Within BLYP, HfIrSn (space group P-62m, #189) is found to have a density of states within about 0.2 eV of the Fermi level of 0.188 states/eV per atom.

Within DFT-r2SCAN, Ag5Cu2Au (space group P1) is found to have a volume of 16.0 Å³ per atom.

Within DFT-HSE06, RuGaCl₆ (space group R-3, #148) ((0001) biaxial strain, ε∥ = +3%, ε⊥ = 0) is found to have a magnetic moment of 0.12 μB per atom.

TiTe (space group P-6m2, #187) was studied in r²SCAN+D3(BJ)-ATM, where its volume equals 20.9 Å³ per atom. Experimentally, TiTe (P63/mmc) has a volume of 20.34 Å³/atom (diffraction).

Ca7Sb3O2 (space group I4/mmm) (on the lattice of Ca7Bi3O2) was studied in DFT-PBEsol, where its bulk modulus equals 43 GPa.

Within SevenNet-0 (machine-learned potential), Mn₄FeNi₃ (space group Pmmm, #47) is found to have a lowest optical phonon at the zone centre (negative if imaginary) of 48.11 cm⁻¹.

Within HSE06+D3, C6H10Cl4N4Pt (space group P-1) (at 1.5 GPa) is found to have a computed smallest direct gap of 4.018 eV.

Within PET-OMat-S (machine-learned potential), LaY₄ (space group Cmmm, #65) is found to have a shear modulus (Hill average) of 17.11 GPa, a Young's modulus (Hill average) of 43.42 GPa, an energy relative to the R-3m structure of 12.96 meV/atom, a Poisson's ratio (Hill average) of 0.269, a longitudinal speed of sound in a polycrystal of 3.325 km/s and a transverse speed of sound in a polycrystal of 1.870 km/s.

Within DFT-r2SCAN, La2Cr3Si (space group P63/mmc) is found to have a density of states within about 0.4 eV of the Fermi level of 1.081 states/eV per atom.

W₂Mo₂CrN₅ (space group P3m1, #156) was studied in DFT-r2SCAN, where its volume equals 9.8 Å³ per atom.

RbAgC₂ (space group P4₂/mmc, #131) (lattice fixed to that of CsAgC₂) was studied in PET-OMAD-S (machine-learned potential), where its shear modulus (Hill average) equals 10.18 GPa, its Young's modulus (Hill average) equals 26.49 GPa, its elastic constant C11 equals 137.6 GPa, its elastic constant C12 equals 2.61 GPa, its elastic constant C13 equals 3.86 GPa and its elastic constant C33 equals 11.14 GPa.

Within DFT-PBEsol, Cu8Si (space group I4/mmm) is found to have a formation energy of -0.06 eV per atom.